Simulation summary

| compound | space group | case | theory | result | experiment |
|---|---|---|---|---|---|
| Nb1 O4 Zr1 | P-4m2 | - | MACE-MPA-0 (machine-learned potential) | lowest q = 0 optical phonon frequency ν<sub>opt</sub> (minus sign if imaginary) 39.43 cm-1 | - |
| Ca1 F6 Fe1 Na1 | P-31c | - | r2SCAN | magnetic moment 0.56 μB/atom | - |
| CdHgBe2S4 | P3m1 | - | PBEsol | effective mass of electrons 0.19 m0 | - |
| A-type yttrium oxide | - | - | r2SCANh | theoretical energy band gap 5.59 eV | Y2O3 (bixbyite, Ia-3): band gap = 5.5 eV |
| Cd3 Mg1 O4 | P3m1 | - | LDA | ΔE<sub>f</sub> -1.62 eV atom⁻¹ | - |
| B2 AuCd | Pm-3m | +0.5% equibiaxial strain in (110) | r2SCAN | density of states N(E) averaged over approximately E<sub>F</sub> ± 0.2 eV 0.237 states/eV per atom; mean Fermi speed 15.79 10⁵ m/s; E<sub>strained</sub> − E<sub>unstrained</sub> 0.373 meV atom⁻¹; direction-averaged in-plane stress σ<sub>ip</sub> (positive for tension) 0.817 GPa | - |
| MoReS3Se | P3m1 | +3% biaxial strain in the (0001) plane | PBE+D3(BJ) | average volume per atom 18.1 Å^3/atom | - |
| EuHg2O2F2 | P4/mbm | - | PBE+U | lattice parameter along the a axis 11.72 Å; lattice parameter c 3.657 Å | - |
| Ag5 O6 Pb2 | P-31m | [0001] axis strained uniaxially by -3.6% | PBE | lattice parameter along the a axis 6.146 Å; lattice parameter c 6.268 Å; ρ<sub>calc</sub> 8.501 g cm⁻³; average distance from each atom to its closest neighbor 2.160 Å; min. Ag–1NN distance 2.098 Å; longest Ag–X distance (X = first-shell neighbor) 2.314 Å | unstrained Ag5 O6 Pb2 (P-31m): a = 5.941, c = 6.435 Å (diffraction) |
| Bi1 Pb1 Pd1 | I4mm | +1.5% equibiaxial strain in (001) | LDA (VWN) | electronic density of states at the Fermi level N(E<sub>F</sub>) 0.436 states/eV per atom; mean Fermi speed 8.433 10⁵ m/s | - |
| Al2PAs | Pmn21 | - | SCAN | hole effective mass (harmonic mean over directions) 0.364 m0 | - |
| Ba1 Pt5 | P6/mmm | - | PBE | average volume per atom 19.7 Å^3/atom | - |
| Al2AsSb | R3m | +1.5% biaxial strain in the (0001) plane, other dimensions held | mBJ | theoretical energy band gap 0.92 eV | - |
| lead titanate | I4/mcm | - | LDA | highest Gamma-point phonon wavenumber of the calculated cell 810.4 cm-1 | - |
| Nb1 P1 Sc1 Te2 | R3m | - | PBE+D3(BJ) | ΔE<sub>f</sub> -0.91 eV atom⁻¹ | - |
| Ti3C2Ge | P63/mmc | at 3 GPa | PBE | density of states N(E) averaged over approximately E<sub>F</sub> ± 0.4 eV 0.308 states/eV per atom | - |